{"compound": "rhombohedral Sb2SSe2", "space_group": "R3m", "method": "r2SCAN+rVV10", "remark": "doubtful: it includes the strain energy of another functional's geometry", "formation energy [eV per atom]": -0.27}
{"compound": "MnNi2P", "space_group": "P4/mmm", "method": "PBEsol", "remark": "doubtful: it relaxed to a cell whose proportions differ from the given one's by over 8%", "magnetic moment [Bohr magnetons per atom]": 0.00}
{"compound": "orthorhombic PdNiCuIn", "space_group": "Pmmm", "method": "LDA", "atomic volume [Å3/atom]": 13.4}
{"compound": "triclinic C18H12CuS12", "space_group": "P-1", "system": "(010)-plane biaxial strain: -0.75%", "method": "HSE06+D3(BJ)", "DOS within ~0.4 eV of EF [states/eV per atom]": 0.111, "total energy per atom referenced to zero strain [meV atom⁻¹]": 0.155, "average in-plane stress (tensile positive) [GPa]": -0.287}
{"compound": "hexagonal SnSe", "space_group": "P63/mmc", "method": "HSEsol", "theoretical band gap Eg [eV]": 0.00, "lab value": "SnSe (orthorhombic GeSe-type, Pnma): band gap 0.92 eV"}
{"compound": "triclinic RuTeCl", "space_group": "P1", "method": "N12", "remark": "doubtful: it includes the strain energy of another functional's geometry", "energy relative to the C2/m ordering [meV atom⁻¹]": -1.120}
{"compound": "TiNiSi-type MnCoSi", "system": "(001)-plane biaxial strain: +3%", "method": "MS1", "DOS within ~0.4 eV of EF [states/eV per atom]": 0.363, "spin polarization P close to the Fermi level [%]": -25.33, "max. atomic spin moment ms [μB]": 3.297, "lab value": "unstrained MnCoSi (TiNiSi type, Pnma): ordered moment 2.6 μB (for Mn)"}
{"compound": "C7H10O5", "space_group": "P1", "system": "at 1 GPa", "method": "MACE-MPA-0+D3(BJ) (machine-learned potential)", "lowest optical-branch frequency at the BZ center (negative for an imaginary mode) [cm⁻¹]": 82.39}
{"compound": "orthorhombic Au2Ag6As", "space_group": "Immm", "system": "in the Au2Ag6Sb lattice", "method": "r2SCAN", "mean nearest-neighbour distance [angstrom]": 2.916, "⟨dNN⟩ (As site, 12-fold coordination) [angstrom]": 2.974}
{"compound": "orthorhombic TaPt6Pb", "space_group": "Cmmm", "system": "chemically ordered, P4/mmm", "method": "r2SCAN", "DOS within ~0.4 eV of EF [states/eV per atom]": 0.510}
{"compound": "Ta6FeP2", "space_group": "P-62m", "system": "+2.25% shear strain between [1-100] and [11-20]", "method": "PBEsol+DMFT", "highest long-lived on-site d-electron moment in the paramagnetic (PM) phase [μB]": 0.183, "largest instantaneous d-shell moment m_inst [μB]": 1.732, "quasiparticle mass enhancement": 1.061}
{"compound": "tetragonal CaLuSeS", "space_group": "P4mm", "method": "HSE06", "theoretical band gap Eg [eV]": 0.00}
{"compound": "monoclinic In2ScAlO6", "space_group": "C2/m", "method": "PBEsol", "polycrystalline transverse sound velocity [km/s]": 3.852, "elastic-constant Debye temperature TD [K]": 575.0}
{"compound": "tetragonal RhCu4Ag4", "space_group": "I4/mmm", "method": "optB88-vdW", "DOS within ~0.2 eV of EF [states/eV per atom]": 0.372}
{"compound": "triclinic CaGe2O5", "system": "(010)-plane biaxial strain: +1%", "method": "HSE06", "distance from calcium to the furthest atom in its first coordination sphere [angstrom]": 3.070, "lattice strain perpendicular to the (010) planes [%]": -0.549}
{"compound": "LaTaO4", "space_group": "I41/a", "system": "at 15 GPa", "method": "r2SCAN", "change in cell volume [%]": -10.20}